| Compound | Space group | Case | Method | Result | observed |
|---|---|---|---|---|---|
| hexagonal lanthanum nickel silicide LaNi$_2$Si$_3$ | P6/mmm | +2.4% biaxial (0001) strain at constant perpendicular cell length | DFT-PBEsol | mean NN distance 2.551 Å; shortest center-to-vertex distance in the La coordination polyhedron 3.069 Å; d$_{max}$ from La to its first coordination shell 3.271 Å | - |
| trigonal ordered MoSe$_{1.5}$Te$_{0.5}$ | P3m1 | -2.25% biaxial (0001) strain at constant perpendicular cell length | HSE06@PBE | calculated band gap E$_g$ 1.01 eV | MoSe1.5Te0.5 (alloy, P63/mmc): optical gap 1.42 eV (1 layer, photoluminescence peak) |